Compound  Space group  Case  Method  Result  measured
Ge3 O8 Si1  P3₂21  -  r2SCAN  density ρ 3.88 g/cm3; energy relative to competing phases 51 meV atom⁻¹; crystal binding energy relative to isolated atoms 5.32 eV atom⁻¹  -
Cu3 Se4 Ta1  P4̄3m  temperature: 300  Boltzmann equation in PET-MAD, on a structure that the potential relaxed and DFT didn't  proportion of lattice thermal conductivity due to interband phonon tunnelling at 300 K (Boltzmann transport, machine-learned interatomic potential) 1.59 %; 4ph share of the total scattering rate of heat-carrying phonons at 300 K (phonon BTE with an ML potential) 16.0 %; thermal-conductivity-weighted median phonon mean free path at 300 K from the BTE with a machine-learning interatomic potential 189.4 nm; 300 K lattice thermal conductivity (LTC) along a from the Peierls–Boltzmann equation using a machine-learned potential 5.84 W/mK; κL along b at 300 K (BTE, MLIP) 5.84 W/mK; c-axis lattice thermal conductivity at 300 K from the Boltzmann transport equation with a machine-learned potential 5.84 W/mK  -
Ga1 Mn1 S7 Sm3  P6₃  -  Boltzmann equation in r2SCAN  off-diagonal share of the lattice thermal conductivity at 300 K from r2SCAN Boltzmann transport 12.00 %; mean relative spectral width of the phonon modes at 300 K from Boltzmann transport theory at the r²SCAN level 2.40 %  -
Al2 Nb1 Ti3  P3̄m1  (101̄2) slab  r2SCAN+rVV10  WF 4.37 eV  -
Ca3 Se4 Sn1  P4/mmm  -  optB86b-vdW  enthalpy of formation -1.70 eV atom⁻¹  -
ScAu2  Imma  -  r2SCAN  cell volume per atom 19.7 Å^3/atom  -
Fe1 Sn4  P4/mmm  -  r2SCAN, from the optical spectrum  plasma frequency of the conduction electrons 4.38 eV  -
Cd3 Hg1 Se4  P4̄3m  -  AMSET without the carriers' screening of phonons (r2SCAN's bands fitted to HSE06's, with spin-orbit coupling)  polar optical phonon (POP) fraction of intrinsic electron scattering at 600 K 97 %; n-type power factor anisotropy at 600 K (AMSET, best-axis peak over worst-axis value at the same doping) 1.0; AMSET-calculated best-axis power factor (PF) at 600 K, maximized over electron concentration 3.2 μW/(cm K²); σ (AMSET, ne = 10¹⁹ cm⁻³, T = 600 K) 229 S/cm; μe (n = 10¹⁹ cm⁻³, 600 K, AMSET) 143 cm² V⁻¹ s⁻¹  -
In1 S4 Sb1  P2/m  -  AMSET without the carriers' screening of phonons (r2SCAN's bands fitted to HSE06's, with spin-orbit coupling)  AMSET-calculated electron mobility μe at 900 K 11 cm² V⁻¹ s⁻¹; AMSET power factor at 900 K and optimal electron doping 9.8 μW/(cm K²); AMSET-predicted Seebeck coefficient α at 900 K for 10¹⁹ cm⁻³ electron doping -422 μV/K; peak n-type ZT at 900 K with an assumed lattice thermal conductivity 0.60; AMSET-calculated n-type mobility at 900 K along the axis with the second-highest mobility 10 cm² V⁻¹ s⁻¹; polar optical phonon scattering rate of electrons in the pure crystal at 900 K 244.5 per ps  -
Ni1 P4 Si3  I4̄2m  temperature: 300  HSE06  HSE06 κph(300 K) along the crystallographic c axis from the Peierls–Boltzmann equation 43.03 W/mK  thermal conductivity = 10 W/(m K) (polycrystal, 300 K, PPMS thermal transport option)
Fe1 Ge2 Li1 O6  C2/c  -  HSE06  phonon MFP at 50% of cumulative κL at 300 K from the HSE06 Boltzmann transport equation 25.8 nm; relative weight of the four-phonon channel in the scattering of phonons that carry heat, from HSE06-based Boltzmann transport at 300 K 5.3 %  -
chalcopyrite BeSiAs₂  -  -  r2SCANh  electronic contribution to the dielectric constant 9.15; frequency of the lowest Γ-point optical mode 131 1/cm; max. Gamma-point phonon frequency (incl. LO/TO splitting) 561 1/cm  -